{"formula": "AgGeAsO5", "sg": "#15", "case": "neutral As on the Ge site, pure-element reservoirs, 32-atom supercell", "xc": "HSE06 hybrid DFT", "remark": "doubtful: it includes the strain energy of another functional's geometry", "energy of formation [eV]": 3.14}
{"formula": "NiCl2", "sg": "P63mc", "case": "sheet, 3 layers", "xc": "HSE06 hybrid DFT", "remark": "doubtful", "ionization potential [eV]": 7.96}
{"formula": "ordered AlP0.5As0.5", "sg": "#29", "case": "(100) surface plane, 6.8 Å thick film", "xc": "HSE06 hybrid DFT", "theoretical energy gap [eV]": 2.42}
{"formula": "CaPd6Bi", "sg": "P4/mmm", "case": "Sr substituting for Ca, 1 in 4", "xc": "MS2", "density of states within about 0.4 eV of the Fermi energy [states/eV per atom]": 0.566}
{"formula": "Bi2La3Se", "case": "slab cut parallel to the (10-10) plane, ≈12-Å-thick layer, indices in the ordered crystal's lattice basis", "xc": "DFT-LDA", "work function Φ [eV]": 3.40}
{"formula": "GaCoFe4", "sg": "#8", "xc": "DFT (PBEsol)", "net magnetic moment μ [μB per atom]": 1.77}
{"formula": "In3Al2As4Sb", "sg": "Imm2", "case": "(010) surface, 8.5 Å film", "xc": "DFT (PBEsol)", "electron affinity χ [eV]": 4.08}
{"formula": "Ru2LaBaGe2", "sg": "#99", "case": "neutral missing Ge atom (site 2 of 2), periodic cell with 24 atoms", "xc": "LAK", "density of states within about 0.4 eV of the Fermi energy [states/eV per atom]": 0.637}
{"formula": "BaSrCu", "sg": "P1", "case": "Au substituting for Cu (site 2 of 2), 1 in 12", "xc": "DFT (PBEsol)", "substitution energy [eV]": -1.31}
{"formula": "ordered Ta0.5Nb0.5W0.5Mo0.5", "sg": "#35", "xc": "OFR2", "density of states within about 0.4 eV of the Fermi energy [states/eV per atom]": 0.712}
{"formula": "Ni3PtFe3Mn", "sg": "#99", "case": "(110) surface plane, 7.3 Å thick film", "xc": "WC", "work function Φ [eV]": 4.44}
{"formula": "Nb2CaO6", "sg": "#12", "xc": "DFT-LDA", "remark": "doubtful: it includes the strain energy of another functional's geometry", "heat of formation [eV per atom]": -3.24, "experimental value": "Nb2CaO6 (Pbcn): formation enthalpy -2664 kJ/mol (powder, 298.15 K)"}
{"formula": "Zn4AgPd5", "sg": "#123", "xc": "HSE06 hybrid DFT", "density of states within about 0.2 eV of the Fermi energy [states/eV per atom]": 0.210}
{"formula": "3R-WS2", "case": "two-dimensional (2D) nanosheet, layer count 2", "xc": "HSEsol", "remark": "doubtful", "ionization potential [eV]": 5.75, "experimental value": "WS2 (R3m): ionisation energy 5.74 eV (film, 1 layer)"}
{"formula": "MnNiSTe", "sg": "R3m", "case": "sheet, 3 layers", "xc": "r2SCAN+rVV10", "remark": "doubtful", "work function Φ [eV]": 4.87}
{"formula": "NbZrHf2N4", "sg": "#119", "case": "(100) surface plane, 11.2 Å thick film", "xc": "DFT (PBEsol)", "theoretical energy gap [eV]": 0.00}
{"formula": "K2RbOCl", "sg": "#127", "xc": "r2SCAN-L", "direction-averaged hole mass mh (harmonic mean) [m_e]": 1.263}
{"formula": "Co6AlGe", "sg": "P4/mmm", "xc": "vdW-DF-C09", "density of states within about 0.4 eV of the Fermi energy [states/eV per atom]": 1.315, "spin polarisation in the vicinity of the Fermi level [%]": -64.41, "maximum local spin moment [μ_B]": 1.555}
{"formula": "ordered In0.5Ga0.5S0.25Se0.75", "sg": "#6", "case": "two-dimensional (2D) nanosheet, number of layers: 1", "xc": "r2SCAN+D3(BJ)", "remark": "doubtful", "electron affinity χ [eV]": 4.18}
{"formula": "Ca2Pt3Sn", "sg": "R-3m", "xc": "optB88-vdW", "density of states within about 0.4 eV of the Fermi energy [states/eV per atom]": 0.447}
{"formula": "MnRbCsI6", "sg": "#216", "xc": "DFT (PBEsol)", "volume per atom [Å3/atom]": 38.3}
{"formula": "InAg2Au3", "sg": "#59", "xc": "r2SCAN+SOC", "remark": "doubtful: it includes the strain energy of another functional's geometry", "heat of formation [eV per atom]": -0.10}
{"formula": "SnNiTiS3", "sg": "#11", "case": "two-dimensional (2D) nanosheet, layer count 3", "xc": "r2SCAN+rVV10", "cleavage energy Ecl [J m⁻²]": 0.67}
{"formula": "AlFeCrW", "sg": "#216", "case": "(110) surface plane, 4.1 Å thick film", "xc": "HSE06 hybrid DFT", "density of states within about 0.2 eV of the Fermi energy [states/eV per atom]": 0.521, "spin polarisation in the vicinity of the Fermi level [%]": 53.17, "maximum local spin moment [μ_B]": 3.238}
{"formula": "ZnPtSr", "sg": "#62", "case": "Ga on the Pt site, 1 of 8 replaced", "xc": "DFT (PBEsol)", "density of states within about 0.4 eV of the Fermi energy [states/eV per atom]": 0.444}
{"formula": "PtIn2", "sg": "Fm-3m", "case": "Sn substituting for Pt, 25% Sn", "xc": "DFT-LDA", "density of states within about 0.4 eV of the Fermi energy [states/eV per atom]": 0.311}
{"formula": "ScSeS", "sg": "P21", "case": "(100) surface, 3.7 Å film", "xc": "r2SCAN meta-GGA", "remark": "doubtful: the cell's symmetry or starting geometry may have kept it from a lower structure", "density of states within about 0.2 eV of the Fermi energy [states/eV per atom]": 0.164}
{"formula": "Co4ScY3Mg6", "sg": "#8", "xc": "r2SCAN meta-GGA", "theoretical energy gap [eV]": 0.00}
{"formula": "Al5CuIr4", "sg": "#123", "case": "(110) surface plane, 4.2 Å thick film", "xc": "DFT (PBEsol)", "specific surface energy [J m⁻²]": 2.16}
{"formula": "CuAsSe2", "sg": "#62", "xc": "rVV10", "lowest zone-center optical phonon frequency (negative if imaginary) [cm^-1]": 23.71}
{"formula": "BaAu2P4", "sg": "Fddd", "case": "Sb substituting for P, 1 in 16", "xc": "DFT (PBEsol)", "substitution energy [eV]": 0.55}
{"formula": "Pd2PtTi", "sg": "#123", "xc": "HISS", "theoretical energy gap [eV]": 0.00}